With DFT (PBE), we obtain for PbZrO2Se [P4/mmm] (at 2.5 GPa) a volume per atom of 19.0 Å^3/atom.

With r2SCAN meta-GGA, we obtain for L10 CoPt [P4/mmm] a mean density of states in a window of roughly ±0.2 eV centred on EF of 0.736 states/eV per atom, an average electron speed at the Fermi level of 4.694 10⁵ m/s, a degree of spin polarisation around EF of -59.60 % and a maximum atom-resolved spin moment of 2.139 μB. Measurements on CoPt (P4/mmm) find an ordered moment of 1.7 μB (for Co, on a powder).

With DFT (PBEsol), we obtain for VSnS4 [Cmmm] (under 1 GPa pressure) a cell length a of 8.006 angstrom, a b-axis lattice constant of 8.033 angstrom, a c-axis lattice parameter of 3.727 angstrom, a mass density of 4.128 g/cc, an average nearest-neighbor distance of 2.369 angstrom and a shortest S–neighbor distance in the first coordination shell of 2.334 angstrom.

Calculations on Li8HfO6 [R-3] (ε_biax = +2% in the (0001) plane) with DFT (PBE) yield an effective mass of electrons of 0.63 m_e.

Calculations on PtPdTeSe3 [Pc] (ε_biax = +3% in the (001) plane) with rev-vdW-DF2 yield a longest Te bond length in the first coordination shell of 2.647 angstrom and a strain perpendicular to the (001) plane of -1.051 %.

Calculations on CsMnF3 [Pm-3m] (on the lattice of RbMnF3) with WC yield a magnetization M of 0.00 μ_B/atom.

Calculations on LuScTa2O8 [P2] with HSE03 yield a calculated electronic band gap of 5.49 eV.

Calculations on Sn3Ge5 [P3m1] (at 2 GPa) with DFT (PBE) yield a volume strain εV of -3.785 %.

Calculations on CdSnO2 [P2_1/m] with PBE+D3(BJ) yield a calculated electronic band gap of 0.48 eV.

Calculations on Al4SbPAs2 [Pm] (ε_[001] = -0.75%, uniaxial) with GFN1-xTB (tight binding) yield a frequency of the lowest Γ-point optical mode (negative values denote imaginary frequencies) of -34.08 cm⁻¹.

With DFT (PBEsol), we obtain for La2NiCuSb4 [P-4m2] a mean density of states in a window of roughly ±0.2 eV centred on EF of 0.426 states/eV per atom.

Calculations on BePbS2 [P4/mmm] with PET-OMat-S (machine-learned potential) yield a GH of 32.83 GPa, a Hill-averaged Young's modulus of 83.63 GPa, a second-order elastic constant C11 of 101.9 GPa, a second-order elastic constant C12 of 56.66 GPa, a second-order elastic constant C13 of 25.50 GPa and a second-order elastic constant C33 of 135.5 GPa.

With r2SCAN meta-GGA, we obtain for rhombohedral lanthanum aluminate (remark: doubtful: it includes the strain energy of another functional's geometry) an energy per atom referenced to the Pm-3m structure of -1.79 meV/atom.

Calculations on cubic elpasolite Cs2KCrF6 with PBE+U yield a formation enthalpy of -3.14 eV/atom.

With HSE06@PBE, we obtain for K5SnAs3 [P2_1/c] (+1% biaxial strain in (001), no Poisson relaxation) a calculated electronic band gap of 1.20 eV.

Calculations on LiNbO3-type magnesium titanate [R3c] with rigid-ion Morse (force field) yield a bulk modulus B0 of 195 GPa. Experiment gives MgTiO3 (R-3) a bulk modulus of 161 GPa (single crystal, high-pressure single-crystal X-ray diffraction).

Calculations on In4GaAlN6 [Cm] with PET-MAD-S 1.6 (machine-learned potential) yield a formation enthalpy of -0.46 eV/atom.

With DFT (PBE), we obtain for YCoGe [Pnma] a volume per atom of 17.5 Å^3/atom.

Calculations on Tb5Ni2Sb [I4/mcm] with DFT (PBE) yield a cell length a of 7.688 angstrom and a c-axis lattice parameter of 13.31 angstrom.

Calculations on ZnBi2GeO6 [R3] (on the lattice of ZnBi2SnO6) with DFT (PBE) (remark: doubtful) yield a directional harmonic mean hole mass ⟨1/mh*⟩⁻¹ of 2.797 m_e.

With DFT (PBEsol), we obtain for SnGe3 [Cm] (+4.5% shear strain between [001] and [100]) a mean density of states in a window of roughly ±0.4 eV centred on EF of 0.112 states/eV per atom, an E_strain of 4.939 meV/atom and a tangential stress of 1.357 GPa.

Calculations on NaMnBi [P4/nmm] (ε_biax = -1.5% in the (110) plane) with r2SCAN meta-GGA (remark: doubtful: the result may have an error that comes from the set-up or the analysis) yield an effective mass of electrons of 1.05 m_e.

With SevenNet-0 (machine-learned potential), we obtain for Mo3CrN4 [P2/m] a GH of 131.8 GPa and a Hill-averaged Young's modulus of 350.6 GPa.

With DFT-LDA, we obtain for Cd2Zn2S3Se [P3m1] a formation enthalpy of -0.71 eV/atom.